DFT results

## YRu3Si2 (space group P6/mmm)
GGA-PBEsol results
density of states within about 0.2 eV of the Fermi energy: 0.913 states/eV per atom

## SnSe2, sheet
GGA-PBEsol results
valence band maximum below the vacuum level: 5.99 eV

## rock-salt ZrN (space group Fm-3m), +4.5% biaxial strain parallel to (110)
vdW-DF results
remark: without LO-TO splitting
highest Γ-point phonon frequency: 428 cm⁻¹

## VSn3S8 (space group P2/m)
r2SCAN+rVV10 results
total magnetic moment per atom: 0.08 μ_B/atom

## Ga5AlSb6 (space group P3m1)
DFT-LDA results
remark: doubtful: it includes the strain energy of another functional's geometry
E_form: -0.11 eV atom⁻¹

## HfTiV2O8 (space group Cmm2)
AM05 results
E_form: -2.94 eV atom⁻¹

## MnRh2Lu (space group Fm-3m), keeping the MnRh2Ti lattice
GGA-PBEsol results
⟨dNN⟩: 2.625 Å
⟨d⟩ from the Lu site to its 8 NNs: 2.625 Å

## MgZn7O8 (space group Pm), +1.6% uniaxial strain along [010]
DFT-LDA results
orientationally averaged effective hole mass (harmonic average): 0.554 m0

## WMoC (space group Pnc2), +3% [100] uniaxial strain
r²SCAN results
cell volume per atom: 12.6 A^3/atom

## GaS (space group P-6m2)
PBE+D3(BJ) results
cell volume per atom: 21.7 A^3/atom
expt.: GaS (P63/mmc): volume = 21.57 Å³/atom (diffraction)

## RbLiPb2Cl6 (space group P4/mmm), at 3 GPa
GGA-PBEsol results
calculated bandgap: 1.82 eV

## InS (space group C2/m), keeping the InSe lattice
PBE+D3(BJ) results
orientationally averaged effective hole mass (harmonic average): 0.426 m0

## delta′-NbN (space group P63/mmc), -1% biaxial strain parallel to (10-10)
SCAN results
cell volume per atom: 10.5 A^3/atom
expt.: unstrained NbN (P63/mmc): volume = 10.55 Å³/atom (diffraction)

## InGaAs2 (space group P3m1), (11-20) plane strained biaxially by +1.5%, remaining dimensions unchanged
GGA-PBEsol results
remark: without LO-TO splitting
highest Γ-point phonon frequency: 238 cm⁻¹

## HgMg3S2Te2 (space group P3m1)
PET-OMat-S (machine-learned potential) results
remark: without LO-TO splitting
highest Γ-point phonon frequency: 358 cm⁻¹

## CdHgS2 (space group P-4m2)
r²SCAN results
shear modulus (VRH average): 15.76 GPa
E_VRH: 43.44 GPa
elastic constant C11: 87.04 GPa
elastic constant C12: 38.25 GPa
elastic constant C13: 53.74 GPa

## CaLa2TiO6 (space group P21/c), -0.75% [010] uniaxial strain
DFT-LDA results
E_strained − E_unstrained: 0.337 meV per atom
axial stress under uniaxial loading (tensile positive): -1.102 GPa

## PdPtSn8 (space group C222), +3% [100] uniaxial strain
LAK results
cell volume per atom: 26.8 A^3/atom

## AuGaTe2 (space group P3m1), -2% biaxial strain in the (0001) plane
PET-MAD-S 1.6 (machine-learned potential) results
E_strained − E_unstrained: 7.300 meV per atom
direction-averaged in-plane stress σip (positive for tension): -1.825 GPa

## GaBP2 (space group R3m), +0.8% biaxial strain parallel to (0001)
GGA-PBE results
electron band mass: 0.33 m0

## Zn4P2S (space group P4/mmm)
MACE-MPA-0 (machine-learned potential) results
elastic constant C44: 25.23 GPa

## CdSnCl4 (space group C2/m)
HSE results
calculated bandgap: 3.78 eV

## FePtNi2 (space group P3m1)
MACE-MPA-0 (machine-learned potential) results
remark: without LO-TO splitting
highest Γ-point phonon frequency: 262 cm⁻¹

## GeSi3C3Sn (space group Pm)
DFT-LDA results
shortest C–neighbor distance in the first coordination shell: 1.864 Å
largest C–ligand distance in the first coordination shell: 1.949 Å

## BiGaO3 (space group P63/mmc)
GGA-PBE results
remark: without LO-TO splitting
highest Γ-point phonon frequency: 650 cm⁻¹

## PbNb2O6 (space group R3)
HSE06@PBE results
calculated bandgap: 4.52 eV

## Au5Ag2 (space group R-3m), -0.75% biaxial strain parallel to (0001)
GGA-PBE results
density of states within about 0.2 eV of the Fermi energy: 0.281 states/eV per atom
E_strained − E_unstrained: 1.336 meV per atom
direction-averaged in-plane stress σip (positive for tension): -1.621 GPa

## TaHfWC3 (space group I4mm), on the lattice of TaNbWC3
GGA-PBE results
⟨dNN⟩: 2.205 Å
⟨d⟩ from the Hf site to its 6 NNs: 2.236 Å

## Cs2CuNbSe4 (space group Fddd), +4.5% uniaxial strain along [001], other dimensions held
GGA-PBEsol results
⟨dNN⟩: 2.727 Å
shortest Se–neighbor distance in the first coordination shell: 2.412 Å
largest Se–ligand distance in the first coordination shell: 2.427 Å

## Cd2HgZnSe4 (space group Cm), (001) plane strained biaxially by +2%, remaining dimensions unchanged
PET-OMat-S (machine-learned potential) results
E_strained − E_unstrained: 6.979 meV per atom
direction-averaged in-plane stress σip (positive for tension): 1.875 GPa

## Cd4ZnTe5 (space group Cm)
Stillinger-Weber (force field) results
remark: without LO-TO splitting
highest Γ-point phonon frequency: 256 cm⁻¹

## MgCr4O8 (space group F-43m)
revPBE results
max. atomic spin moment ms: 2.094 μ_B